MgIr3 [Imm2] was studied in PET-OMat-S (machine-learned potential) (remark: without LO-TO splitting), where its top optical phonon equals 339 cm⁻¹.
Within PBEsol, MgAu<sub>2</sub>GeS<sub>4</sub> [#82] is found to have a highest zone-centre vibration of the computed cell of 359.4 cm⁻¹.
Pt2Mo-type MoNi<sub>2</sub> [#71] was studied in PET-MAD-S 1.6 (machine-learned potential) (remark: without LO-TO splitting), where its top optical phonon equals 266 cm⁻¹.
NbIrPb [#216] (cell parameters taken from NbIrSn) was studied in evGW0@PBEsol, where its theoretical band gap equals 1.05 eV.
ilmenite LiNbO<sub>3</sub> (+1% (0001) biaxial strain) was studied in r2SCAN+D3(BJ)-ATM, where its volume equals 11.2 Å³ per atom. Experiment gives unstrained LiNbO3 (R-3) a volume of 11.26 Å³/atom (diffraction).
PbSn3TeSe3 [Amm2] was studied in PBEsol, where its energy of formation equals -0.42 eV per atom.
Within vdW-DF3-opt2, CuInSSe [I212121] (remark: without LO-TO splitting) is found to have a top optical phonon of 291 cm⁻¹.
Within PBEsol, TiTaVC<sub>2</sub> [#5] (remark: doubtful: it relaxed to a cell whose proportions differ from the given one's by over 8%) is found to have a density of states within about 0.4 eV of the Fermi level of 0.469 states/eV per atom, a highest zone-centre vibration of the computed cell of 817.7 cm⁻¹ and an energy of mixing from TiTa2C2 and TiV2C2 in the Immm structure of 37.49 meV/atom.